First-principles data

Crystal & Space group & Case & Theory & Remark & Highest zone-center phonon frequency [cm-1] & measured \\
\hline
trimagnesium diantimonide (Mg3Sb2) & P-3m1 & - & r2SCAN & without LO-TO splitting & 250 & - \\
LiPt2 & Fd-3m & - & PET-OMAD-S (machine-learned potential) & without LO-TO splitting & 283 & - \\
Sn2SSe & R-3m & -2% biaxial strain in the (10-10) plane & PBE & without LO-TO splitting & 181 & - \\
Zn2SSe & P3m1 & at 1 GPa & PET-OMat-S+D3(BJ) (machine-learned potential) & without LO-TO splitting & 338 & - \\
cobalt orthotellurate (Co3TeO6) & R-3 & - & CHGNet 0.3.0 (machine-learned potential) & doubtful: it relaxed to a cell whose proportions differ from the given one's by over 8%; without LO-TO splitting & 558 & - \\
distrontium nitride (Sr2N) & R-3m & +2.4% uniaxial strain along [0001] & PET-OMAD-S (machine-learned potential) & without LO-TO splitting & 346 & - \\
InGaP2 & P3m1 & -1.6% biaxial strain in the (0001) plane & MACE-MPA-0 (machine-learned potential) & without LO-TO splitting & 342 & unstrained InGaP2 (alloy, F-43m): highest zone-centre phonon 372 cm⁻¹ (infrared transmission) \\
InGaAl2O6 & Cm & -2% biaxial strain in the (010) plane & PBEsol & without LO-TO splitting & 811 & - \\
CuAlSSe & R3m & -2.25% biaxial strain in the (11-20) plane & PBE & without LO-TO splitting & 511 & - \\
Zr2Ge2TeO & P4mm & - & MACE-MPA-0 (machine-learned potential) & without LO-TO splitting & 296 & - \\
zirconium trisulphide (ZrS3) & P21/m & +2% biaxial strain in the (001) plane & MACE-MPA-0+D3(BJ) (machine-learned potential) & without LO-TO splitting & 491 & unstrained ZrS3 (monoclinic ZrS3 type, P21/m): highest zone-centre phonon 527 cm⁻¹ (Raman spectroscopy) \\
GaAlP2 & P3m1 & - & revPBE & without LO-TO splitting & 419 & - \\